{"formula": "ordered W₀.₅Mo₀.₅Ge", "case": "thin film exposing the (101̄0) face, thickness ~8 Å, Si replacing the outermost Ge atoms", "xc": "LDA", "density of states within about 0.2 eV of the Fermi level [states/eV per atom]": 0.707}
{"formula": "Au", "sg": "Fm-3m", "case": "(111) surface, 7.1 Å film", "xc": "revPBE+D3(BJ)", "remark": "doubtful", "density of states within about 0.2 eV of the Fermi level [states/eV per atom]": 0.312}
{"formula": "rhombohedral TiOF", "sg": "#166", "case": "(0001) slab, film thickness 5.8 Å", "xc": "GGA-PBE", "density of states within about 0.2 eV of the Fermi level [states/eV per atom]": 0.689, "spin polarisation near the Fermi level [%]": 99.85, "largest spin moment on one atom [μB]": 1.097}
{"formula": "orthorhombic CrSb₂", "sg": "#58", "xc": "GGA-PBEsol", "remark": "not the ground state", "density of states within about 0.2 eV of the Fermi level [states/eV per atom]": 0.553, "spin polarisation near the Fermi level [%]": -92.75, "largest spin moment on one atom [μB]": 2.011, "experiment": "ordered moment 1.94 μB (marcasite, for Cr, neutron diffraction)"}
{"formula": "monoclinic W₂NbS₅Se", "sg": "#8", "case": "2D form, 1L", "xc": "rev-vdW-DF2", "density of states within about 0.2 eV of the Fermi level [states/eV per atom]": 0.366}
{"formula": "L12 FeNi₃", "case": "(111) slab, film thickness 4.1 Å", "xc": "vdW-DF-C09", "density of states within about 0.2 eV of the Fermi level [states/eV per atom]": 1.235, "spin polarisation near the Fermi level [%]": -67.87, "largest spin moment on one atom [μB]": 2.859}
{"formula": "monoclinic ordered NiGe₀.₅Si₀.₅", "sg": "#11", "xc": "GGA-PBE", "density of states within about 0.2 eV of the Fermi level [states/eV per atom]": 0.291}
{"formula": "orthorhombic Sn₃Si₂CGe₄", "sg": "#44", "xc": "GGA-PBEsol", "remark": "doubtful", "density of states within about 0.2 eV of the Fermi level [states/eV per atom]": 0.061}
{"formula": "L12 MnNi3", "sg": "Pm-3m", "case": "(111) surface, 6.2 Å film", "xc": "GGA-PBE", "density of states within about 0.2 eV of the Fermi level [states/eV per atom]": 1.227, "spin polarisation near the Fermi level [%]": -38.66, "largest spin moment on one atom [μB]": 3.666}
{"formula": "PtFe", "case": "thin film exposing the (110) face, thickness ~8 Å, Ni replacing the outermost Fe atoms", "xc": "vdW-DF-cx", "density of states within about 0.2 eV of the Fermi level [states/eV per atom]": 0.863, "spin polarisation near the Fermi level [%]": -24.77, "largest spin moment on one atom [μB]": 3.069}
{"formula": "monoclinic Cu₅Ni", "sg": "#12", "case": "(010) slab, film thickness 7.5 Å", "xc": "r²SCAN", "density of states within about 0.2 eV of the Fermi level [states/eV per atom]": 0.440}
{"formula": "monoclinic TiNi", "sg": "#11", "case": "(010) slab, film thickness 6.0 Å", "xc": "r²SCAN+rVV10", "density of states within about 0.2 eV of the Fermi level [states/eV per atom]": 1.172}
{"formula": "bcc Mo", "case": "(001) slab, film thickness 9.4 Å", "xc": "GGA-PBEsol", "density of states within about 0.2 eV of the Fermi level [states/eV per atom]": 0.964}
{"formula": "L12 Pt₃Sc", "xc": "LDA+SOC", "density of states within about 0.2 eV of the Fermi level [states/eV per atom]": 0.716, "mean Fermi velocity [10⁵ m/s]": 3.634}
{"formula": "orthorhombic MoB₄", "sg": "#71", "case": "(110) slab, film thickness 7.6 Å", "xc": "revPBE", "density of states within about 0.2 eV of the Fermi level [states/eV per atom]": 0.261}
{"formula": "B20 RhGe", "case": "(001) slab, film thickness 4.9 Å", "xc": "GGA-PBE", "remark": "doubtful", "density of states within about 0.2 eV of the Fermi level [states/eV per atom]": 0.378}